DFT results

HSE gives a neutral Pt-on-Ga antisite (site 1 of 3) in Y2RuPt3Ga4 (P-4m2) (30-atom cell) a density of states within about 0.4 eV of the Fermi energy of 0.370 states/eV per atom.

GGA-PBEsol predicts that the point defect N_{i}× in YAg2Si2 (I4/mmm) (25-atom cell, chemical potentials of the pure elements) has a ΔE_f of 0.63 eV.

LDA gives the point defect I_{S} (site 3 of 7) in TaW3S7Te (P1) (on 1 of 14 sublattice sites) a density of states within about 0.4 eV of the Fermi energy of 0.189 states/eV per atom.

GGA-PBEsol gives the point defect Pb_{Na} (site 2 of 2) in Na2TaBiO6 (R3) (on 1 of 8 sublattice sites) a theoretical max. energy gap near E_F of 1.348 eV and a theoretical energy separation between the highest filled and lowest empty states of 0.000 eV.

MACE-MPA-0 (machine-learned potential) predicts that Au substituting for Ru in WRu12 (Im-3) (1 in 24) has an energy of substitution of 0.66 eV.

GGA-PBEsol gives the point defect He_{i}× in alpha-UO3 (P-3m1) (36-site supercell) a greatest distance moved by any host atom of 0.116 Å.

r²SCAN gives Pb3CdSn3Te7 (P1) an a of 4.527 Å, a unit-cell edge length b of 7.824 Å and a c-axis lattice parameter of 13.79 Å.

HSE06+SOC gives I substituting for Te in Cd4MnSe4Te (I-4) (1 in 4) (remark: doubtful: the k-mesh, or the interpolation on it, may be too coarse) a total spin moment m_s of the cell of 20.99 μB.

N12-SX gives an ultrathin sheet of TeP2O6F2 (P-3) (layer number N = 1) an E_vac − E_VBM of 8.24 eV.

GGA-PBEsol gives Y2RuCo (Fm-3m) an a of 6.651 Å, a density ρ of 7.628 g/cm^3, a ⟨d_NN⟩ of 2.880 Å and a shortest interatomic contact of 2.880 Å.

LDA gives the point defect Si_{In} (site 2 of 2) in ScIn2Ga2N5 (Cm) (on 1 of 6 sublattice sites) a theoretical max. energy gap near E_F of 1.374 eV and a theoretical energy separation between the highest filled and lowest empty states of 0.000 eV.

r²SCAN+D3(BJ)-ATM predicts that the (100) facet of SrRh2Zn2 (I4/mmm) (slab thickness = 4.3 Å) has a WF of 3.35 eV.

r²SCAN predicts that Ge substituting for In in AgInPtO4 (Imma) (1 in 4) has an a of 6.357 Å, a unit-cell edge length b of 6.433 Å, a c-axis lattice parameter of 9.013 Å, a mean distance between the dopant and its 6 nearest neighbours of 1.930 Å and a relative change in mean atomic volume of -2.507 %.

r²SCAN predicts that the point defect V_{Te}× (site 1 of 3) in a sheet of WMoSeTe3 (36-atom cell, chemical potentials of the pure elements) has a ΔE_f of 2.46 eV.

HSE predicts that Fe4Pd4Ni (I4/mmm) has a theoretical band gap E_g of 0.00 eV.

HISS+SOC predicts that the (100) facet of ZrSnO4 (I-4m2) (slab thickness = 7.9 Å) has an EA of 3.35 eV.

GGA-PBEsol predicts that YPdBC (P4/nmm) has a second-order elastic constant C33 of 308.9 GPa, a second-order elastic constant C44 of 71.70 GPa, a Poisson's ratio from the Hill-averaged bulk and shear moduli of 0.286, a v_L (polycrystal) of 6.390 km s⁻¹, a polycrystalline transverse sound velocity of 3.500 km s⁻¹ and a Debye temperature from elastic constants of 490.9 K.

HSE gives the (11-20) facet of Ga2Al2N3P (R3m) (slab thickness = 4.9 Å) a theoretical band gap E_g of 1.71 eV.

optB86b-vdW gives the (110) surface of TiPdZnAl (F-43m) (8.7 Å film) a density of states within about 0.2 eV of the Fermi energy of 0.500 states/eV per atom.

SevenNet-0 (machine-learned potential) gives Sr6SSe3Te2 (C2/m) a cell volume per atom of 33.0 Å3/atom.

r²SCAN+rVV10 predicts that the (100) facet of Ni5O8 (C2/m) (slab thickness = 13.5 Å) (remark: not the ground state) has a surface energy of 0.96 J/m^2.

HSE gives the point defect Rh_{Ti}× (next to 4 Pd, 1 Rh and 9 Ti) in Ti4RhPd (P4/mmm) (54-site supercell) a density of states within about 0.4 eV of the Fermi energy of 0.486 states/eV per atom.

r²SCAN gives Sb substituting for Ti (12-fold site) in Ti5Te4 (I4/m) (1 in 15) a density of states within about 0.4 eV of the Fermi energy of 0.784 states/eV per atom.

r²SCAN+rVV10+SOC gives N substituting for S (site 2 of 3) in NbW2S3Te3 (Cm) (1 in 9) (remark: doubtful: it includes the strain energy of another functional's geometry) an energy of substitution of 1.51 eV.

MACE-MPA-0 (machine-learned potential) gives BiSO (I4/mmm) a G_Hill of 25.74 GPa, a Hill-averaged Young's modulus of 70.47 GPa, a second-order elastic constant C11 of 144.2 GPa, a second-order elastic constant C12 of 87.16 GPa, a second-order elastic constant C13 of 53.29 GPa and a second-order elastic constant C33 of 136.7 GPa.

SevenNet-0 (machine-learned potential) gives P substituting for S (2-fold site) in SrB2S4 (R-3) (1 in 24) (remark: doubtful: it relaxed to a cell whose proportions differ from the given one's by over 8%) an energy of substitution of 1.54 eV.

LDA gives the point defect V_{P}× (site 3 of 7) in Ga5Al2P7 (R3m) (42-site supercell) (remark: doubtful) a total spin moment m_s of the cell of 0.002 μB and a largest local spin magnetic moment μ_spin of 0.000 μB.

SevenNet-l3i5 (machine-learned potential) gives the point defect V_{Se}× (site 1 of 2) in Sc4TeSe3 (Pmmm) (32-atom cell, chemical potentials of the pure elements) a ΔE_f of 3.80 eV.

AM05 predicts that the point defect Ga_{Ag} in delafossite AgAlO2 (R-3m) (on 1 of 7 sublattice sites) has a theoretical max. energy gap near E_F of 1.091 eV and a theoretical energy separation between the highest filled and lowest empty states of 1.091 eV. Measurements on undoped AgAlO2 (R-3m) find an optical gap of 3.6 eV (powder, diffuse reflectance).

r²SCAN+SOC gives the point defect H_{i}× in V5GaB2 (I4/mcm) (32-atom cell, chemical potentials of the pure elements) (remark: doubtful: it includes the strain energy of another functional's geometry) a ΔE_f of -0.97 eV.

mBEEF gives the (001) facet of MgB2C2 (Pnnm) (slab thickness = 6.9 Å) (remark: doubtful: it includes the strain energy of another functional's geometry) a surface energy of 2.64 J/m^2.

PBEsol+DMFT predicts that the (110) surface of Rh2CoSe6 (C2/m) (3.6 Å film) has a max. long-lived d moment (PM state) of 1.124 μB, a largest unscreened (instantaneous) d-shell local moment of 1.542 μB and a m*/m_band of 1.745.